Computed values

Formula	Space group	System	Method	Remark	Result	experiment
HfPt2S2Se4	P3m1	-	r²SCAN+D3(BJ)	-	lattice parameter a 3.675 Å; c lattice constant 16.82 Å; mass density 8.009 g/cm3; average nearest-neighbor distance 2.510 Å	-
InSSb3Se5	#8	-	r²SCAN-L	-	me* 0.29 m_e	-
Hg4Mg2S3Se3	#1	-	PBEsol	doubtful: it relaxed to a cell whose proportions differ from the given one's by over 8%	me* 0.04 m_e	-
LiNO2	#44	-	r2SCAN	-	enthalpy of formation -1.0 eV atom⁻¹	LiNO2 (phase not stated): formation enthalpy = -372.4 kJ/mol (298 K)
CdHgTe2	#8	-	r²SCAN+D3(BJ)+SOC	doubtful: the gap is so narrow that the bands may be crossed or inverted	calculated direct gap Eg,dir 0.109 eV	-
C2HfMo3N2	#164	-	optB88-vdW	doubtful: it includes the strain energy of another functional's geometry	enthalpy of formation -0.5 eV atom⁻¹	-
C4O6	#14	-	HSE06+D3(BJ)	-	calculated energy gap 5.0 eV	-
Al3Si	#221	on the lattice of Al3Ge	HSE12	-	calculated energy gap 0.0 eV	-
FeV	#221	-	PBEsol	-	mass density 7.756 g/cm3; average nearest-neighbor distance 2.458 Å; lattice parameter a 2.838 Å; mean Fe-site bond distance (CN = 8) 2.458 Å	a = 2.91 Å (295 K, experimental value quoted from the Pearson database)
GeS2	#152	+1.5% biaxial strain in the (0001) plane	PBEsol	-	average volume per atom 23 Å^3/atom	unstrained GeS2 (I-42d): volume = 22.88 Å³/atom (diffraction)
BrHOTh	#166	-	rVV10	-	mh* (harmonic average over directions) 0.756 m_e; isotropic shear modulus μ (Hill approximation) 29.31 GPa; modulus of elasticity (Hill average) 73.39 GPa; single-crystal elastic constant C11 161.8 GPa; single-crystal elastic constant C12 41.68 GPa	-
Cl4Fe	#65	-	HSE06	-	net magnetic moment μ 0.0 Bohr magnetons per atom	-
Au3CsTe2	#164	-	WC	doubtful: it includes the strain energy of another functional's geometry	enthalpy of formation -0.3 eV atom⁻¹	-
Ba2ScSr	#216	-	r2SCAN	-	enthalpy of formation 0.3 eV atom⁻¹	-
Zn3Zr	#194	-	MACE-MPA-0 (machine-learned potential)	-	enthalpy of formation -0.3 eV atom⁻¹	-
Ge3Ni2Pt	#123	-	RPA@r²SCAN	-	enthalpy of formation 0.0 eV atom⁻¹	-
C2Ge7Sn	#119	-	HSE06	-	enthalpy of formation 0.6 eV atom⁻¹	-
AlO4V	#216	at 3 GPa	GW (G0W0 from PBE)	-	calculated direct gap Eg,dir 6.905 eV	-
CoPd2Si6	P-3m1	-	PBEsol	-	DOS near EF (about ±0.2 eV) 0.195 states/eV per atom	-
F6RbScSn	#1	-	r2SCAN	doubtful	mh* (harmonic average over directions) 2.889 m_e; isotropic shear modulus μ (Hill approximation) 11.88 GPa; modulus of elasticity (Hill average) 29.63 GPa; Poisson's ratio (Voigt–Reuss–Hill average) 0.247; longitudinal sound speed in the polycrystalline material 3.001 km s⁻¹	-
AlCsCuF6	#5	-	SevenNet-0 (machine-learned potential)	-	enthalpy of formation -2.7 eV atom⁻¹	-
InO2Rb	#166	-1.5% uniaxial strain along [0001]	BEEF-vdW	-	strain energy 1.761 meV atom⁻¹; uniaxial stress (+ tensile, − compressive) -2.103 GPa	-
AsPt5Si	#123	on the lattice of Ni5SiAs	LDA	-	calculated energy gap 0.0 eV	-
In2N5Sc2Y	#44	-	r2SCAN	doubtful	mh* (harmonic average over directions) 0.476 m_e	-